Calculated properties

[DFT (PBEsol)] GeSi15 in Amm2: volume = 20.3 Å³/atom
[DFT-LDA] titanium molybdenum selenide (TiMoSe4) in P-6m2, +1% uniaxial strain along [0001]: volume = 20.3 Å³/atom
[PET-OMat-S (machine-learned potential)] Fe2Ni in I4/mmm, at 4.5 GPa: volume = 11.1 Å³/atom
[MACE-MPA-0 (machine-learned potential)] chromium molybdenum nitride (CrMoN2) in P4/mmm: volume = 9.6 Å³/atom
[DFT (PBEsol)] magnesium sulfide (MgS) in P6_3mc, -3% biaxial strain in the (0001) plane: volume = 21.8 Å³/atom; vs experimental value: unstrained MgS (Fm-3m): volume = 17.61 Å³/atom (diffraction)
[MACE-MPA-0 (machine-learned potential)] Fe2GeSi in P-6m2, +1% biaxial strain in the (0001) plane: volume = 13.7 Å³/atom
[DFT-LDA] TmZn intermetallic in Pm-3m: volume = 20.4 Å³/atom; vs experimental value: volume = 21.70 Å³/atom (diffraction)
[DFT (PBEsol)] BiSbSe4Tl2 in C2/m, -1% biaxial strain in the (010) plane: volume = 27.8 Å³/atom
[PET-OMat-S (machine-learned potential)] GeO4Ti in F-43m: volume = 23.1 Å³/atom
[DFT (r2SCAN)] lutetium yttrium scandium oxide (LuYSc2O6) in Imm2: volume = 12.4 Å³/atom
[DFT (r2SCAN)] GeN4Sn2 in P2_1/m: volume = 15.3 Å³/atom
[vdW-DF-C09] iron nickel oxide (FeNi2O3) in P-3m1, +1.6% biaxial strain in the (10-10) plane (remark: not the ground state): volume = 9.2 Å³/atom
[PET-MAD-S 1.6 (machine-learned potential)] HfO4Si in Cmmm, -2.4% biaxial strain in the (100) plane: volume = 9.7 Å³/atom; vs experimental value: unstrained HfO4Si (I41/amd): volume = 10.73 Å³/atom (diffraction)
[DFT (PBEsol)] titanium oxide (TiO2) in P3_121, +3.6% biaxial strain in the (0001) plane: volume = 20.1 Å³/atom; vs experimental value: unstrained TiO2 (P42/mnm): volume = 10.38 Å³/atom (diffraction)
[DFT (PBE)] SiGe in P3m1, -2% uniaxial strain along [0001]: volume = 21.7 Å³/atom
[DFT (PBEsol)] KBiHf2O6 in Amm2, at 5 GPa: volume = 13.5 Å³/atom
[DFT (PBE)] strontium bismuth niobium oxide (Sr2BiNbO6) in P4/mmm: volume = 15.5 Å³/atom
[DFT (PBE)] lanthanum gold antimonide (La2Au3Sb) in Pmm2, +0.5% biaxial strain in the (001) plane: volume = 26.1 Å³/atom
[PET-MAD-S 1.6+D3(BJ) (machine-learned potential)] Y2InN3 in P-3m1: volume = 13.8 Å³/atom
[MEAM (force field)] AlN in P63/mmc: volume = 9.0 Å³/atom; vs experimental value: AlN (P63mc): volume = 10.43 Å³/atom (diffraction)
[SevenNet-0 (machine-learned potential)] Ge2InSbTe5 in Cm: volume = 32.2 Å³/atom
[CHGNet 0.3.0 (machine-learned potential)] barium zirconium titanium oxide (Ba3ZrTi2O9) in P4mm, -2.4% biaxial strain in the (001) plane: volume = 14.1 Å³/atom
[DFT-LDA] CuHgSTe in P3m1: volume = 24.2 Å³/atom
[MACE-MPA-0 (machine-learned potential)] O3PdPt3Te in Pm (remark: doubtful: it relaxed to a cell whose proportions differ from the given one's by over 8%): volume = 15.6 Å³/atom